Simulation summary

Formula & Space group & System & Theory & Remark & Result & experimental value \\
\hline
MgCd3Cu2O6 & P3m1 & - & revTPSS & - & density of states within about 0.4 eV of the Fermi level 0.295 states/eV per atom & - \\
orthorhombic MgGeN$_2$ & - & under biaxial strain of -3% in the (001) plane, other dimensions fixed & DFT-LDA & - & mean electron mass 0.28 m_e & - \\
ilmenite SnZnO$_3$ & - & - & HSE06@PBE & - & theoretical band gap 3.00 eV & optical gap 3.7 eV (at an unstated temperature, by optical absorption) \\
rock-salt VN & Fm-3m & - & DFT (PBE) & - & volume 8.7 Å³/atom & volume 8.79 Å³/atom (diffraction) \\
L12 Ni$_3$Fe & Pm-3m & - & r2SCAN+rVV10 & - & density of states within about 0.2 eV of the Fermi level 0.587 states/eV per atom; spin polarisation near the Fermi level -57.00 %; largest spin moment on one atom 3.144 μB & ordered moment 2.99 μB (Cu3Au type, for Fe, ordered state) \\
beta-InSe & - & - & DFT-LDA & doubtful: the gap is so narrow that the bands may be crossed or inverted & theoretical smallest direct gap 0.131 eV & band gap 1.28 eV \\
In$_3$AlGa$_4$As$_8$ & R3m & - & DFT-LDA & - & lowest optical phonon at the zone centre (negative if imaginary) 39.58 cm⁻¹ & - \\
V$_2$TiHfO$_8$ & P2 & P = 1.5 GPa & DFT (PBEsol) & - & net moment 0.17 μB/atom & - \\
CuI & - & atomically thin sheet & hybrid DFT (HSE06) & - & theoretical band gap 3.37 eV & - \\
CdPbSe$_2$ & P3m1 & - & DFT (PBE) & - & hole mass (harmonic mean over directions) 0.650 m_e & - \\
Mo$_2$S$_3$Se & P3m1 & ε$_{biax}$ = +3% in the (0001) plane & DFT-LDA & doubtful: the gap is so narrow that the bands may be inverted & hole mass (harmonic mean over directions) 0.631 m_e & - \\
D03 Ni$_3$Sb & - & - & PET-OMat-S (machine-learned potential) & - & energy of formation -0.10 eV/atom & Ni3Sb (δ, Pmmn): formation enthalpy -0.195 eV/atom \\
PtZrSe$_2$Te$_2$ & - & atomically thin sheet & revTPSS & doubtful & ionization energy 4.84 eV & - \\
NbTa & Cmmm & +1.5% shear, axes [010] and [001] & SevenNet-l3i5 (machine-learned potential) & - & energy relative to the unstrained cell 0.446 meV/atom; shear stress 0.515 GPa & - \\
WMoO6 & I4/mmm & - & PBEsol+U & - & theoretical smallest direct gap 0.357 eV & - \\
GeS & - & atomically thin sheet & HSE06@PBE & - & theoretical smallest direct gap 2.601 eV & - \\
tetragonal perovskite TiPbO$_3$ & - & ε$_{biax}$ = +2.4% in the (100) plane & GW (G0W0 from LDA) & - & theoretical smallest direct gap 4.167 eV & - \\
Ga$_2$PAs & Cm & - & GW (G0W0 from PBEsol) & - & theoretical band gap 1.59 eV & Ga2PAs (alloy, F-43m): band gap 2.0 eV (300 K) \\
Ti & Fm-3m & - & DFT (PBE) & - & volume 17.4 Å³/atom & Ti (P63/mmc): volume 17.66 Å³/atom (diffraction) \\
SnPbSSe & P4/mmm & - & DFT (r2SCAN) & - & volume 27.1 Å³/atom & - \\
V2MoSe6 & P42/mnm & - & DFT (PBEsol) & - & energy of formation -0.48 eV/atom & - \\
RuTe2 & Pa-3 & - & HSE03 & - & theoretical smallest direct gap 0.853 eV & - \\
NbTiCa$_2$O$_6$ & P4/mmm & - & SevenNet-0 (machine-learned potential) & - & bulk modulus 172 GPa & - \\
GeTe & F-43m & - & DFT-LDA & - & density of states within about 0.2 eV of the Fermi level 0.202 states/eV per atom; mean Fermi velocity 3.448 10⁵ m/s & - \\